{"formula": "TaCu2In", "sg": "Fm-3m", "case": "+1% biaxial strain in the (110) plane", "xc": "DFT-LDA", "N(E) within ~0.2 eV of EF [states/eV per atom]": 0.517, "average Fermi velocity [10⁵ m/s]": 3.372}
{"formula": "tetragonal LaPdSn₂Si", "sg": "I4mm", "xc": "TM", "N(E) within ~0.2 eV of EF [states/eV per atom]": 0.287}
{"formula": "rhombohedral Ga₂Al₂NSb₃", "sg": "R3m", "xc": "HSE06 hybrid DFT", "N(E) within ~0.2 eV of EF [states/eV per atom]": 0.097}
{"formula": "BaPdAgSnGe", "sg": "Imm2", "xc": "HSEsol", "N(E) within ~0.2 eV of EF [states/eV per atom]": 0.409}
{"formula": "SrYCd4", "sg": "I-4m2", "case": "on the lattice of SrYGa4", "xc": "HSE06 hybrid DFT", "N(E) within ~0.2 eV of EF [states/eV per atom]": 0.647}
{"formula": "BaPtZnIn", "sg": "R3m", "xc": "HSE06 hybrid DFT", "N(E) within ~0.2 eV of EF [states/eV per atom]": 0.399, "average Fermi velocity [10⁵ m/s]": 5.626}
{"formula": "tetragonal CeFeGe₃", "sg": "I4mm", "case": "+2% [001] uniaxial strain", "xc": "rSCAN", "remark": "doubtful: the average over energy may be far from the value at the Fermi level itself, and can even change the other way", "N(E) within ~0.2 eV of EF [states/eV per atom]": 0.931}
{"formula": "orthorhombic InGa₃PBi₃", "sg": "Amm2", "xc": "PBEsol+D3", "N(E) within ~0.2 eV of EF [states/eV per atom]": 0.217}
{"formula": "hexagonal TaNi₂", "sg": "P6/mmm", "xc": "rMS-RPBEl", "N(E) within ~0.2 eV of EF [states/eV per atom]": 1.259, "average Fermi velocity [10⁵ m/s]": 3.427}
{"formula": "trigonal NaMgAu₂In₂", "sg": "P-3m1", "xc": "HSE06 hybrid DFT", "N(E) within ~0.2 eV of EF [states/eV per atom]": 0.239, "isotropic shear modulus μ (Hill approximation) [GPa]": 20.75, "E_VRH [GPa]": 55.19, "stiffness matrix element C11 [GPa]": 118.0, "stiffness matrix element C12 [GPa]": 73.01, "stiffness matrix element C13 [GPa]": 28.00}
{"formula": "orthorhombic LaAgInGa₂", "sg": "Imm2", "xc": "r2SCAN meta-GGA", "N(E) within ~0.2 eV of EF [states/eV per atom]": 0.240, "free-carrier plasma energy averaged over all directions [eV]": 3.652, "ρ0λ averaged over transport directions [10⁻¹⁶ Ω m²]": 29.03}
{"formula": "Sc2AgIn", "sg": "P4/mmm", "case": "at 1 GPa", "xc": "r2SCAN meta-GGA", "N(E) within ~0.2 eV of EF [states/eV per atom]": 0.752, "average Fermi velocity [10⁵ m/s]": 3.403}
{"formula": "LaNiCuGa", "sg": "R3m", "xc": "r2SCAN+rVV10", "N(E) within ~0.2 eV of EF [states/eV per atom]": 0.661, "average Fermi velocity [10⁵ m/s]": 4.146}
{"formula": "trigonal B₄N₂PAs", "sg": "P3m1", "xc": "WC", "N(E) within ~0.2 eV of EF [states/eV per atom]": 0.064}
{"formula": "cubic gold (Au)", "sg": "Fm-3m", "case": "+1.5% [111] uniaxial strain", "xc": "r2SCAN+D4", "N(E) within ~0.2 eV of EF [states/eV per atom]": 0.270, "average Fermi velocity [10⁵ m/s]": 14.26, "free-carrier plasma energy averaged over all directions [eV]": 9.192, "Drude ħω_p (ab-plane component) [eV]": 9.220, "c-axis Drude plasma frequency [eV]": 9.135, "ρ0λ averaged over transport directions [10⁻¹⁶ Ω m²]": 8.441, "measured": "unstrained Au (Fm-3m): plasma energy = 9.03 eV (Drude fit by eye to infrared optical constants), plasma energy = 9 eV (approximate, Drude plasma energy), plasma energy = 8.7 eV"}
{"formula": "Mg2ScPd2", "sg": "C2/m", "case": "+0.8% uniaxial strain along [001]", "xc": "r2SCAN meta-GGA", "N(E) within ~0.2 eV of EF [states/eV per atom]": 0.466, "elastic strain energy [meV per atom]": 0.095, "uniaxial normal stress (compression negative) [GPa]": -0.157}